Computed values

Bi1 Sb1 Te3, two-dimensional (2D) nanosheet | PBE+D3(BJ) | electron affinity 4.27 eV
Al3 In1 N4 [I4/mmm, #139], uniaxial strain ε = -1.2% along [001] | SevenNet-l3i5 (machine-learned potential) | strain energy 1.118 meV atom⁻¹ | uniaxial normal stress (compression negative) -3.100 GPa
Hf3 N5 Nb2 [R-3m, #166], under an applied pressure of 12 GPa | DFT (LDA) | mean density of states in a window of roughly ±0.2 eV centred on EF 0.312 states/eV per atom
Pb2SrCl6 [I4/mmm] | DFT-PBE | E_f -1.46 eV per atom
NiAs-type PtSn | DFT-r2SCAN | mean density of states in a window of roughly ±0.2 eV centred on EF 0.349 states/eV per atom | mean carrier speed at the Fermi energy 10.15 10⁵ m/s
Ag1 Al2 Cu1 [P4/mmm, #123], using the NiCuAl2 cell parameters | DFT-PBE | average nearest-neighbor distance ⟨dNN⟩ 2.509 angstrom | average nearest-neighbor distance at the 8-coordinate Ag site 2.621 angstrom
PtNiSi2 [Pmn21], +2% uniaxial strain along [100] | DFT-PBEsol | volume 13.5 Å3/atom
Ir1 K2 Mo1 O6 [P4/mmm, #123] | PET-OMat-S (machine-learned potential) | volume 12.4 Å3/atom
calcite-type iron borate, FM state | rSCAN | maximum spin magnetic moment on a single atom 4.208 μ_B [measured: FeBO3 (R-3c): ordered moment 4.7 μB (for Fe, at 77 K)]
As1 Ga3 Sb2 [I-4m2, #119], under biaxial strain of -1.5% in the (001) plane | DFT-PBEsol (remark: doubtful) | strain energy 3.744 meV atom⁻¹
Ba2 Mn1 Ni1 O6 [P4/mmm, #123], uniaxial strain ε = +0.5% along [110] | revPBE | calculated electronic band gap 0.00 eV
C4 Hf1 Si3 [P3m1, #156] | DFT-PBEsol | CBM effective mass 0.42 m_e
S1 Se1 W1, two-dimensional (2D) nanosheet, in-plane strain: +1%, biaxial | r2SCAN+SOC (remark: doubtful) | ionization potential (IP) 5.10 eV
Ge1 S4 Sn1, two-dimensional (2D) nanosheet | DFT-HSE06 | ionization potential (IP) 7.16 eV
Nb4AsP3 [Cm], +1.6% biaxial strain in the (100) plane | DFT-PBE | strain energy 8.619 meV atom⁻¹ | avg. in-plane stress (+ = tension) 5.421 GPa
B1 vanadium carbide, under biaxial strain of -2% in the (001) plane | DFT-PBEsol (remark: without LO-TO splitting) | top zone-centre optical mode 641 cm⁻¹
N2 Nb1 Ta1 [C2, #5], under biaxial strain of -0.5% in the (010) plane | DFT-PBE | volume 11.5 Å3/atom
CoAuCuIn [F-43m] | DFT-r2SCAN (remark: doubtful: it includes the strain energy of another functional's geometry) | E_f 0.10 eV per atom
Zn5S3Te2 [R3m] | DFT-PBE | E_f -0.60 eV per atom
Co1 Fe1 Mn1 Ni1 [P4mm, #99] | DFT-PBEsol | mean density of states in a window of roughly ±0.2 eV centred on EF 1.070 states/eV per atom | mean carrier speed at the Fermi energy 2.586 10⁵ m/s | DOS spin polarization near EF 13.64 % | maximum spin magnetic moment on a single atom 2.206 μ_B
Ge4 Ni2 Pd1 Pt1 [Pm, #6] | PET-OMat-S (machine-learned potential) | volume 15.3 Å3/atom
GaAlN2 [Cm], +1% biaxial strain in the (010) plane | HSE06@PBE | calculated smallest direct gap 3.936 eV
Ir2 Pt1 Si4 Ti1 [Pm, #6], uniaxial strain ε = -1% along [010] | DFT-r2SCAN | mean density of states in a window of roughly ±0.2 eV centred on EF 0.440 states/eV per atom | strain energy 0.369 meV atom⁻¹ | uniaxial normal stress (compression negative) -0.849 GPa
C3 N1 Ti4 [Pm-3m, #221] | DFT-PBEsol | volume 9.7 Å3/atom
Nb1 O6 Ru1 Sr2 [P4/mcc, #124] | DFT-HSE06 | maximum spin magnetic moment on a single atom 0.000 μ_B
orthorhombic calcium chloride [Pnnm, #58], under biaxial strain of +2.4% in the (010) plane | HSE06@PBE | calculated electronic band gap 6.81 eV [measured: unstrained CaCl2 (Pnnm): band gap 10.5 eV (single crystal, XPS and quantum yield)]
MnFeAs [P4/nmm], +1.5% uniaxial strain along [110] | PET-OMat-S (machine-learned potential) | strain energy 1.509 meV atom⁻¹ | uniaxial normal stress (compression negative) 2.293 GPa
Hf3NbO8 [Pm-3m], -1.5% biaxial strain in the (001) plane | PET-OMat-S (machine-learned potential) | volume 10.6 Å3/atom
Pd2SiGe [P21], -2% uniaxial strain along [010] | DFT-PBE | lattice parameter a 5.000 angstrom | unit cell dimension b 4.628 angstrom | c 5.523 angstrom | calculated density 8.209 g/cm^3 | average nearest-neighbor distance ⟨dNN⟩ 2.484 angstrom | minimum distance from Pd to its nearest neighbors 2.424 angstrom
Ga2 Se1 Te1, two-dimensional (2D) nanosheet, in-plane strain: +0.5%, biaxial | PET-OMat-S (machine-learned potential) (remark: without LO-TO splitting) | top zone-centre optical mode 276 cm⁻¹
In3GaO6 [R3], -1% biaxial strain in the (0001) plane | DFT-PBE | strain energy 2.704 meV atom⁻¹ | avg. in-plane stress (+ = tension) -3.300 GPa
tetragonal lead titanate, under biaxial strain of -1.5% in the (001) plane | DFT-PBEsol | static dielectric constant 44.4 [measured: unstrained PbTiO3 (P4mm): static permittivity 190 (298 K)]